{"compound": "distorted perovskite HfSrS3", "method": "HSE", "calculated least direct gap [eV]": 2.32, "calculated band gap with spin-orbit coupling [eV]": 2.22}
{"compound": "carlinite (Tl2S)", "method": "r2SCAN+rVV10", "energy of a vacancy of S in a face [eV]": 2.11}
{"compound": "(0001) In4Li5 surface", "space_group": "P-3m1", "method": "RPBE", "adsorption energy of H by RPBE [eV]": 0.24, "adsorption energy of OH by RPBE [eV]": -1.49, "adsorption energy of H less that of OH by RPBE [eV]": 1.73}
{"compound": "ReNbSi", "space_group": "Ima2", "method": "r2SCAN, harmonic", "lowest optical phonon at Γ (negative if imaginary) by r2SCAN [cm⁻¹]": 25, "highest phonon at Γ without the LO shift by r2SCAN [cm⁻¹]": 490, "lowest phonon among the waves that double the cell (negative if imaginary) by r2SCAN [cm⁻¹]": -33, "most imaginary phonon (negative, or 0 if there is none) by r2SCAN [cm⁻¹]": -33, "top of the phonon spectrum by r2SCAN [cm⁻¹]": 491}
{"compound": "Al18In17VP36", "space_group": "Pm", "method": "r2SCANh", "density [g/cm³]": 3.66, "energy above competing phases [meV/atom]": 32}
{"compound": "(110) zinc-blende ZnS surface", "method": "band alignment in G0W0 (on r2SCAN's bands)", "ionisation energy by G0W0 [eV]": 7.31, "electron affinity by G0W0 at the most stable face [eV]": 3.53, "measured": "ionisation energy 7.5 eV ((110) face, photoemission), electron affinity 3.8 eV ((110) face, photoemission ionisation energy minus band gap)"}
{"compound": "W23IrN48", "space_group": "C222", "method": "r²SCAN", "volume [Å³ per atom]": 20.7}
{"compound": "Ag2Mg4Sr", "space_group": "I4/mmm", "method": "r²SCAN", "formation energy [eV per atom]": -0.06}
{"compound": "Ru63Te", "space_group": "Fmm2", "system": "no spin", "method": "r²SCAN", "calculated band gap [eV]": 0.00}
{"compound": "PdTeSe", "space_group": "P3m1", "method": "r2SCAN+rVV10", "shear modulus [GPa]": 25, "Young's modulus [GPa]": 66}
{"compound": "TiSm8Cs8Ge7Se32", "space_group": "P1", "method": "HSEsol", "remark": "4f levels left out", "calculated band gap with spin-orbit coupling [eV]": 2.48}
{"compound": "(110) Bi2TlO6 surface", "space_group": "P4_2/mnm", "method": "the study of adsorption in HSE06 (starting from r2SCAN's structures)", "adsorption energy of H by HSE06 [eV]": -2.42}